Crystal  Symmetry  System  Functional  Remark  Result  measured
L12 Au₃Cu(111) surface  -  d_slab = 9.2 Å  DFT-PBE  doubtful: it includes the strain energy of another functional's geometry  surface energy 0.77 J/m^2  -
beta-elemental tin(110) surface  -  d_slab = 10.3 Å  LDA (VWN)  doubtful  near-Fermi-level density of states (DOS, window half-width ≈ 0.2 eV) 0.618 states/eV per atom  -
tetragonal intermetallic NiCu₅(110) surface  P4/mmm, #123  d_slab = 5.3 Å  DFT-PBEsol  -  calculated bandgap 0.00 eV  -
monoclinic intermetallic Ti₃Al₈  C2/m, #12  -  r2SCAN+rVV10  doubtful: it includes the strain energy of another functional's geometry  heat of formation -0.38 eV per atom  -
monoclinic tantalum sulfide Ta₂S₅  C2/m, #12  -  MACE-MPA-0 (machine-learned potential)  doubtful: it includes the strain energy of another functional's geometry  heat of formation -0.79 eV per atom  -
tetragonal intermetallic NiCuAl₂  P4/mmm, #123  neutral Al on the Ni site, 32-atom simulation cell  DFT-PBE  -  near-Fermi-level density of states (DOS, window half-width ≈ 0.4 eV) 0.235 states/eV per atom  -
cubic Si₄Ge₃C  P-43m, #215  -  PET-OMat-S (machine-learned potential)  -  polycrystalline transverse sound velocity 3.621 km s⁻¹; Debye temperature from elastic wave velocities 453.8 K  -
rhombohedral Ga₂NP  R3m, #160  neutral N self-interstitial, 28-site supercell, all Δμ = 0 relative to the elemental phases  DFT-PBEsol  -  formation enthalpy 2.02 eV  -
WGeSi  I4mm  (100) surface, 6.5 Å film  MACE-MPA-0 (machine-learned potential)  -  surface energy 2.24 J/m^2  -
H₂Al₂SO₃  -  sheet  HSE06@PBE  -  calculated widest gap in the density of states around EF 2.517 eV; calculated HOMO-LUMO gap 2.517 eV  -
hexagonal intermetallic LaPtIn(10-10) surface  P-62m, #189  d_slab = 19.8 Å  DFT-PBEsol  -  calculated bandgap 0.00 eV  bulk LaPtIn (P-62m): band gap 0 eV (a metal, no gap)
trigonal GaAlPSb  P3m1, #156  -  DFT-PBE  -  calculated widest gap in the density of states around EF 0.245 eV; calculated HOMO-LUMO gap 0.000 eV  -